DFT results

tetragonal Pd5Au (P4/mmm, no. 123) by PET-OMat-S (machine-learned potential) => cell volume per atom 15.7 A^3/atom
LaMnNP (P4/nmm) by MACE-MPA-0 (machine-learned potential) (remark: without LO-TO splitting) => highest optical phonon frequency at Γ 576 1/cm
orthorhombic Al4GaNP4 (Imm2, no. 44), +2% [001] uniaxial strain by r²SCAN => directional harmonic mean hole mass ⟨1/m_h*⟩⁻¹ 0.433 m_0, strain energy 2.213 meV per atom, applied uniaxial stress (σ > 0 for tension) 2.003 GPa
orthorhombic SrRh2SiGe (Fmm2, no. 42), Fmm2 atomic arrangement by HSE06 => theoretical band-gap energy 0.00 eV
As2OS2 (C2/m) by OFR2 => effective mass of electrons 0.48 m_0
cubic Y3Si (Pm-3m, no. 221) by LDA => DOS within ~0.4 eV of E_F 1.144 states/eV per atom
trigonal Mg5SnS4Te2 (P3m1, no. 156) by PBEsol => theoretical band-gap energy 1.05 eV
tetragonal Zr2CdAl (P4/mmm, no. 123) by HSE06 => cell volume per atom 20.3 A^3/atom
trigonal ScAl3S4F4 (P3m1, no. 156), lattice fixed to that of Al3GaS4F4 by HSE06+D3 => effective mass of electrons 0.84 m_0
orthorhombic NbMnCoPt (Pmmm, no. 47) by LDA => ΔE_f -0.34 eV/atom
L10 CoPt, +4.5% (001) biaxial strain by LDA (remark: doubtful) => MAE per atom (> 0 for easy axis) 0.165 meV per atom, MAE per unit volume (positive for easy-axis anisotropy) 2.022 MJ/m³ [measured: unstrained CoPt (P4/mmm): magnetic anisotropy constant = 4.9 MJ/m³]
tetragonal Co2PdSi2 (P4/mbm, no. 127), -1.2% (100) biaxial strain by TASK => DOS within ~0.2 eV of E_F 0.475 states/eV per atom
hexagonal HfCuSi (P6_3/mmc, no. 194) by r²SCAN => cell volume per atom 15.2 A^3/atom
triclinic C4H20B4Cl2N2O6 (P-1, no. 2), at 1 gigapascals by HSE06+D3 => length of lattice vector a 5.043 Å, b lattice parameter 8.538 Å, unit-cell edge length c 8.921 Å, density ρ 1.516 g/cm^3, average nearest-neighbor distance 1.150 Å, minimum first-shell distance around Cl 2.049 Å
Pb4SSeTe2 (Imma), +4.5% shear strain between [010] and [001] by r²SCAN => effective mass of electrons 0.15 m_0
Na2CrO4 (R-3), +0.5% biaxial strain in the (0001) plane by LDA => strain energy 0.202 meV per atom, average in-plane normal stress (+ tensile, − compressive) 0.433 GPa